DFT results

GaIn4P3Sb2 [R3m, rhombohedral], +0.75% biaxial strain in the (0001) plane; GGA-PBEsol; a-axis length: 4.303 angstrom; unit cell dimension c: 52.64 angstrom; density: 5.107 g/cc; mean nearest-neighbour distance: 2.581 angstrom; shortest Sb–X distance (X in the first shell): 2.644 angstrom; longest Sb bond length in the first coordination shell: 2.812 angstrom
CrB [Cmcm], -2% uniaxial strain along [010]; PET-OMat-S (machine-learned potential) (remark: without LO-TO splitting); highest phonon wavenumber at q = 0 (without LO–TO splitting): 817 cm-1
A15 Nb3Si [Pm-3n], at 8 GPa; GGA-PBEsol; lowest zone-center optical phonon frequency (negative if imaginary): 39.20 cm-1
Mg4CdZnAs4 [Pm]; GGA-PBEsol (remark: without LO-TO splitting); highest phonon wavenumber at q = 0 (without LO–TO splitting): 296 cm-1
TiSi2O6 [C222]; GGA-PBE; density: 2.319 g/cc; mean nearest-neighbour distance: 1.648 angstrom; a-axis length: 5.171 angstrom; length of lattice vector b: 9.474 angstrom; unit cell dimension c: 5.847 angstrom; mean bond length between the Ti site and its 4 nearest neighbours: 1.810 angstrom
Ge4Ni3Ru5 [Pmm2, orthorhombic]; SevenNet-l3i5 (machine-learned potential); lowest zone-center optical phonon frequency (negative if imaginary): -25.21 cm-1
InSbSe2Te, atomically thin sheet, +1% biaxial strain in its plane; revPBE+D3(BJ) (remark: doubtful); VBM depth below vacuum: 5.0 eV
CdPt2Zn [P4/mmm, tetragonal]; PET-OMAD-S (machine-learned potential) (remark: without LO-TO splitting); highest phonon wavenumber at q = 0 (without LO–TO splitting): 210 cm-1
FeO6ScSr3 [R-3c, rhombohedral]; PBE+U; a-axis length: 9.833 angstrom; unit cell dimension c: 11.08 angstrom
Mn2AuZn [P4/mmm]; GGA-PBEsol; average volume per atom: 14 Å³ per atom
Cd2SSe [P-4m2, tetragonal], -2.4% biaxial strain in the (001) plane; Stillinger-Weber (force field); average volume per atom: 25 Å³ per atom
PbRu4Si3 [R3, rhombohedral]; GGA-PBE (remark: doubtful: it includes the strain energy of another functional's geometry); E_f: -0.2 eV/atom
Bi2Co3S2 [C2/m, monoclinic]; r²SCAN; magnetic moment per atom: 0.2 μ_B/atom
Pb3Si [P-4m2, tetragonal]; SevenNet-0 (machine-learned potential) (remark: doubtful: it relaxed to a cell whose proportions differ from the given one's by over 8%); Hill shear modulus: 3.83 GPa; VRH-averaged elastic modulus E: 11.00 GPa; elastic stiffness constant C11: 30.38 GPa; elastic stiffness constant C12: 23.78 GPa; elastic stiffness constant C13: 27.75 GPa; elastic stiffness constant C33: 42.38 GPa
GaN6Sc5 [C2/m, monoclinic]; RPBE; conduction-band effective mass: 0.27 m_0
3R-calcium disilicide, +2.4% biaxial strain in the (0001) plane, other dimensions held; PET-OMat-S (machine-learned potential); lowest zone-center optical phonon frequency (negative if imaginary): 147.2 cm-1
delta-tungsten mononitride, +3.6% uniaxial strain along [1-100]; GGA-PBE; a-axis length: 2.942 angstrom; unit cell dimension c: 2.879 angstrom; density: 15.54 g/cc; mean nearest-neighbour distance: 2.202 angstrom; shortest N–X distance (X in the first shell): 2.202 angstrom; longest N bond length in the first coordination shell: 2.236 angstrom; vs measured: unstrained WN (hexagonal, P-6m2): density = 15940 kg/m³; unstrained WN (simple hexagonal, P-6m2): a = 2.893, c = 2.826 Å (298 K)
tantala [Pmm2, orthorhombic]; GGA-PBEsol (remark: doubtful: it includes the strain energy of another functional's geometry); E_f: -2.8 eV/atom; vs measured: Ta2O5 (β): formation enthalpy = -489 kcal/mol, or -3.029 eV/atom (powder, 298.15 K, combustion bomb calorimetry)
NiPtSi2 [Pmc2_1, orthorhombic], -1.5% biaxial strain in the (001) plane; GGA-PBE; density of states at the Fermi level: 0.235 states/eV per atom; strain energy: 5.795 meV per atom; mean in-plane stress (negative in compression): -4.439 GPa
C4GeSi4Sn [Imm2, orthorhombic]; PET-OMat-S (machine-learned potential); average volume per atom: 13 Å³ per atom
hexagonal diamond silicon, +1% biaxial strain in the (10-10) plane; GGA-PBEsol; strain energy: 2.609 meV per atom; mean in-plane stress (negative in compression): 2.068 GPa
AgCa [Cmcm, orthorhombic]; r²SCAN; average volume per atom: 27 Å³ per atom; vs measured: volume = 27.05 Å³/atom (diffraction)
cesium-I; PET-MAD-S 1.6 (machine-learned potential); average volume per atom: 118 Å³ per atom; vs measured: volume = 111.66 Å³/atom (78 K, diffraction)
Ge5Si [P-3m1, trigonal], -1% biaxial strain in the (0001) plane; PET-OMAD-S (machine-learned potential) (remark: without LO-TO splitting); highest phonon wavenumber at q = 0 (without LO–TO splitting): 391 cm-1